PET-OMat-S (machine-learned potential) gives Na2BiNbO6 [R-3, rhombohedral] (pressurized to 2 GPa) a volume per atom of 12.9 Å^3/atom.
MACE-MPA-0 (machine-learned potential) predicts that alpha-cristobalite SiO2 [P4_12_12, tetragonal] has a volume per atom of 15.5 Å^3/atom. Measurements on it find a volume of 14.11 Å³/atom (10 K, diffraction).
PBEsol predicts that elpasolite Cs2KScCl6 has a volume per atom of 31.6 Å^3/atom.
PET-OMat-S (machine-learned potential) predicts that CoPd [C2/m, monoclinic] ((100)-plane biaxial strain: -0.5%) has a volume per atom of 13.3 Å^3/atom.
MACE-MPA-0 (machine-learned potential) gives Mg2ZnO3 [C2/m, monoclinic] (ordered C2/m structure with 50% unlike-atom pairs) a volume per atom of 9.8 Å^3/atom.
PET-MAD-S 1.6 (machine-learned potential) gives HfCoIr2Si4 [Pm, monoclinic] a volume per atom of 14.3 Å^3/atom.
SevenNet-l3i5 (machine-learned potential) predicts that TaNbCN [P3m1, trigonal] has a volume per atom of 11.4 Å^3/atom.
vdW-DF2 gives Ti2HfCN2 [P3m1, trigonal] ((0001)-plane biaxial strain: +2%) a volume per atom of 11.6 Å^3/atom.